Compound; Symmetry; Case; Method; Remark; Result; experimental value
PtPb2; I4/mcm; -; PBEsol; -; "shear modulus G 19 GPa; elastic modulus 53 GPa"; -
Cd3PCl3; P-3m1, no. 164; -; r2SCAN+rVV10; -; volume per atom 25.6 Å³ per atom; volume 25.71 Å³/atom (diffraction)
Ca2Hf3O8; C2/m; interstitial Na; the study of a defect (r2SCAN, against HSE06's band edges, with one trapped carrier's self-interaction removed); -; "defect formation energy (DFE) with E_F at the center of the band gap, under defect-favoring growth conditions -0.72 eV; sodium interstitial defect formation energy relative to the pure element, with the Fermi level at midgap -0.72 eV"; -
In2TeO6 (indium tellurate); P321, no. 150; -; r2SCAN+rVV10; -; "density ρ 6.82 g/cm³; energy relative to competing phases -91 meV/atom; cohesive energy (E_coh) 4.42 eV atom⁻¹"; -
MgNaAs; P4/nmm, no. 129; -; r2SCAN+rVV10; -; volume per atom 22.5 Å³ per atom; volume 23.26 Å³/atom (diffraction)
InCdLiSe3; P21, no. 4; -; r2SCAN+rVV10; -; "density ρ 4.88 g/cm³; energy relative to competing phases 1 meV/atom; cohesive energy (E_coh) 3.21 eV atom⁻¹"; -
chalcopyrite copper aluminum disulfide; I-42d, no. 122; -; HSE06; -; magnetic moment per atom 0.00 μB/atom; -
NdNb2O6F; Imma; -; HSE06; 4f levels left out; "theoretical direct band gap 4.21 eV; theoretical energy gap including spin-orbit interaction 3.97 eV"; -